Computed values

TASK run on HfWRuC [P-6m2] finished: near-Fermi-level density of states (DOS, window half-width ≈ 0.4 eV) = 0.465 states/eV per atom
r2SCAN run on YIn3Te4 [R-3m], neutral Y-site vacancy (V_Y), 32-atom simulation cell, with respect to the elemental phases finished: formation enthalpy = 3.8 eV
r2SCAN run on SrNiH6 [R-3m], (11-20) surface, 7.0 Å film finished: ionization potential (IP) = 5.7 eV
optB86b-vdW run on CrGa2Sb2 [Ibam], (010) surface, 17.5 Å film finished: electron work function = 4.6 eV
r2SCAN run on Nb5As4 [I4/m] finished: near-Fermi-level density of states (DOS, window half-width ≈ 0.4 eV) = 0.408 states/eV per atom
LDA run on GaAl2PSb2 [Cm], Te substituting for P, 1 in 6 (remark: doubtful: it includes the strain energy of another functional's geometry) finished: substitution energy E_sub = 1.0 eV
HISS run on (11-20)-oriented ordered Hg0.8Zn0.2Se0.4Te0.6 surface [R3m], 4.4 Å thick finished: E_vac − E_CBM = 3.6 eV
LDA run on CaF2-type NiSi2, Mo substituting for Ni (Mo_Ni), site fraction 1/16 (remark: doubtful: it includes the strain energy of another functional's geometry) finished: substitution energy E_sub = 1.4 eV
HSE06 run on (100)-oriented MgMnP surface [P4/nmm], 7.4 Å thick finished: near-Fermi-level density of states (DOS, window half-width ≈ 0.2 eV) = 0.142 states/eV per atom, spin polarization near E_F = -28.76 %, largest atomic spin magnetic moment = 3.858 μ_B
PBEsol run on (11-20)-oriented Nb4B2SnAs surface [P-6m2], 8.3 Å thick finished: surface energy σ = 2.7 J/m^2
PBEsol+DMFT run on NiV2O6 [C2/c] finished: largest paramagnetic-state d-shell local moment at long times = 1.844 μ_B, maximum short-time (τ = 0) d-shell moment = 1.893 μ_B
LDA run on ordered InAs0.5Sb0.5 [Pm], P substituting for Sb (P_Sb) (site 3 of 3), site fraction 1/6 (remark: doubtful: it includes the strain energy of another functional's geometry) finished: substitution energy E_sub = -0.2 eV
MS-PBEl run on (11-20)-oriented YLuO3 surface [R3c], 11.4 Å thick finished: E_vac − E_CBM = 1.8 eV
HSE06 run on (10-11)-oriented In6Al7 surface [R-3m], 14.3 Å thick (remark: doubtful: it includes the strain energy of another functional's geometry) finished: surface energy σ = 0.6 J/m^2
r2SCAN run on MgCu2SiS2TeSe [Cm] finished: volume = 21 Å³ per atom
LDA run on In4Ga3Sb7 [R3] finished: theoretical HOMO-LUMO gap = 0.000 eV
PET-OMat-S (machine-learned potential) run on PdCuIn4 [P4/mmm] finished: bulk elastic modulus = 62 GPa
PBEsol run on Ta2W3Mo4 [P-3m1] (remark: without LO-TO splitting) finished: highest phonon wavenumber at q = 0 (without LO–TO splitting) = 253 cm⁻¹
optB86b-vdW run on Sr2Pt4Zn3In [P-4m2], Tl substituting for In, 1 in 4 (remark: doubtful: it includes the strain energy of another functional's geometry) finished: substitution energy E_sub = 0.8 eV
PBE0 run on ordered Hf0.5Zr0.25Ti0.25Se2 [P2/m] finished: theoretical maximum gap around the Fermi energy = 1.483 eV, theoretical HOMO-LUMO gap = 1.483 eV
DSH run on MnBiVO5 [P-1], W substituting for vanadium (W_V), site fraction 1/4 finished: theoretical maximum gap around the Fermi energy = 3.998 eV, theoretical HOMO-LUMO gap = 3.998 eV, total spin moment per cell = 1 μ_B, largest atomic spin magnetic moment = 4.668 μ_B [measured: undoped MnBiVO5 (P-1): band gap 1.8 eV (powder, diffuse reflectance)]
PBEsol run on D019 WCo3 [P63/mmc] finished: optical reflectivity at a wavelength of 589 nm = 66.80 %, n at 589 nm = 5.470, optical constant k at λ = 589 nm = 4.904, n at 193 nm = 1.005, optical constant k at λ = 193 nm = 2.377
HSE06 run on Ni4AuZn3 [Pmma], neutral Au-on-Zn antisite defect (Au_Zn) (site 2 of 3), 32-atom simulation cell, with respect to the elemental phases (remark: doubtful: it includes the strain energy of another functional's geometry) finished: formation enthalpy = 0.9 eV
HSE06 run on HfAuCuIn, slab cut parallel to the (110) plane, ≈9 Å thick, Cu → Ni substitution at the outermost Cu sites finished: theoretical electronic band gap = 0.0 eV
PET-OMat-S (machine-learned potential) run on ordered Cd0.2Zn0.8Te [Cm], neutral Te self-interstitial (Te_i), 30-atom simulation cell, with respect to the elemental phases finished: formation enthalpy = 2.1 eV
HSE06+D3(BJ) run on ZrSn4S6Se4 [P3m1], N substituting for S (N_S) (site 4 of 6), site fraction 1/18 finished: theoretical maximum gap around the Fermi energy = 1.136 eV, theoretical HOMO-LUMO gap = 1.136 eV, total spin moment per cell = 1 μ_B, largest atomic spin magnetic moment = 0.778 μ_B
r2SCAN run on Ti5Se4 [I4/m], Li substituting for Ti (Li_Ti) (12-fold site), 4% Li doping finished: a-axis lattice constant = 9.648 Å, cell length c = 3.519 Å, mean distance between the dopant and its 12 nearest neighbours = 2.782 Å, ΔV_atom/V_atom = -0.013 %
HSE06 run on K2PdF4 [P4/mmm], O substituting for F (O_F), site fraction 1/16 finished: substitution energy E_sub = 3.0 eV
WC run on (100)-oriented ZnP2 surface [Pna21], 9.2 Å thick (remark: doubtful: it includes the strain energy of another functional's geometry) finished: surface energy σ = 0.6 J/m^2
PBEsol run on Ba4Au3 [P-1] (remark: doubtful: it relaxed to a cell whose proportions differ from the given one's by over 8%; without LO-TO splitting) finished: highest phonon wavenumber at q = 0 (without LO–TO splitting) = 100 cm⁻¹
r2SCAN run on PtGe2 [P-1], neutral Pt vacancy, 36-atom cell finished: near-Fermi-level density of states (DOS, window half-width ≈ 0.4 eV) = 0.395 states/eV per atom
LDA (VWN) run on NiAu8 [I4/mmm] finished: near-Fermi-level density of states (DOS, window half-width ≈ 0.2 eV) = 0.380 states/eV per atom